Calculated properties

Compound  Space group  System  Functional  Remark  Result  experiment
NaSnN (sodium tin nitride)  P63mc  -  r2SCAN meta-GGA  -  calculated bandgap energy 1.52 eV  -
Hf4NbN5 (hafnium niobium nitride)  I4/mmm  -2.4% biaxial strain in the (100) plane  revPBE  doubtful  D(E) averaged from about 0.2 eV below to about 0.2 eV above EF 0.329 states/eV per atom  -
RbInH4 (rubidium indium hydride)  I-4m2  -  DFT (PBE)  -  calculated minimum vertical band gap 3.443 eV  -
FeCaOS  Cmc21  -1.5% biaxial strain in the (001) plane  DFT (PBE)  -  highest spin moment of any atom 2.985 μ_B; strain energy Es 2.828 meV atom⁻¹; half-trace of the in-plane stress tensor (compression negative) -1.726 GPa  -
CuAu-I Ga0.5Al0.5As  -  +1% uniaxial strain along [001]  GFN1-xTB (tight binding)  -  average volume per atom 22.9 Å3/atom  -
ordered ZnTe0.75S0.25  P-43m  -2.4% biaxial strain in the (001) plane, other dimensions held  DFT (PBEsol)  without LO-TO splitting  maximum zone-center phonon frequency (no LO-TO splitting) 288 cm⁻¹  -
pyrite-type PtBi2  Pa-3  -  DFT (PBEsol)  -  ρ_calc 13.40 g/cm³; average nearest-neighbor distance ⟨dNN⟩ 2.778 Å; lattice parameter a 6.723 Å; mean distance d_avg of the 4 nearest atoms from the Bi site 2.840 Å  density = 13.526 g/cm³ (pyrite, 298 K), a = 6.702 Å (pyrite-type cubic (beta), diffraction)
21R-carborundum  -  -  DFT (PBEsol)  -  lattice parameter a 3.081 Å; unit-cell parameter c 52.89 Å; ρ_calc 3.216 g/cm³; average nearest-neighbor distance ⟨dNN⟩ 1.886 Å; closest interatomic contact involving silicon 1.885 Å  a = 3.073, c = 52.78 Å (21R, 300 K); SiC (α (6H), P63mc): density = 3.2 g/cm³
orthorhombic lanthanum vanadium trioxide  -  no spin  r²SCAN+rVV10  -  D(E) averaged from about 0.4 eV below to about 0.4 eV above EF 0.668 states/eV per atom  -
NbMoS4  P-6m2  +1% uniaxial strain along [1-100], other dimensions held  DFT-LDA  -  calculated bandgap energy 0.00 eV  -
diplatinum silicide (Pt2Si)  I4/mmm  +3.6% biaxial strain in the (110) plane  WC  -  average volume per atom 16.3 Å3/atom  unstrained Pt2Si (I4/mmm): volume = 15.49 Å³/atom (diffraction)
AuAgSn8 intermetallic  C222  -  DFT (PBEsol)  -  ρ_calc 8.392 g/cm³; average nearest-neighbor distance ⟨dNN⟩ 2.856 Å; lattice parameter a 6.495 Å; b 11.68 Å; unit-cell parameter c 6.543 Å; mean distance d_avg of the 8 nearest atoms from the Ag site 2.878 Å  -
RbH8InN4  P4/n  -  PW91  doubtful: it includes the strain energy of another functional's geometry  formation enthalpy -0.29 eV atom⁻¹  -
ordered In0.5Ga0.5Sb  P3m1  -  DFT (PBE)  -  average volume per atom 33.1 Å3/atom  -
Co6ZrSiGe5  P6mm  -  DFT (PBE)  doubtful: the average over energy may be far from the value at the Fermi level itself, and can even change the other way  D(E) averaged from about 0.4 eV below to about 0.4 eV above EF 0.679 states/eV per atom  -
Ga3Sc4BN8  Pm  -  rev-vdW-DF2  -  calculated minimum vertical band gap 2.254 eV  -
ordered Si0.375Ge0.625  Cm  -  RPBE  doubtful: it includes the strain energy of another functional's geometry  formation enthalpy 0.04 eV atom⁻¹  -
ordered In0.2Ga0.8As  I-4  -  GFN1-xTB (tight binding)  -  average volume per atom 24.2 Å3/atom  -
TaAu3S2Te2  Cmm2  -  r2SCAN meta-GGA  -  formation enthalpy -0.35 eV atom⁻¹  -
Ag  Fm-3m  -  DFT (PBE)  doubtful  D(E) averaged from about 0.2 eV below to about 0.2 eV above EF 0.273 states/eV per atom  -
cubic cobalt monogermanide  -  -  DFT (PBEsol)  -  average volume per atom 12.0 Å3/atom  -
Ni2AuIn3  Cmmm  -  PET-OMat-S (machine-learned potential)  -  bulk modulus K 95 GPa  -
cubic SrHfO3  Pm-3m  -  DFT (PBE)  without LO-TO splitting  maximum zone-center phonon frequency (no LO-TO splitting) 579 cm⁻¹  -
HfTiAg intermetallic  I4mm  -0.5% biaxial strain in the (100) plane  DFT (PBEsol)  -  average volume per atom 18.1 Å3/atom  -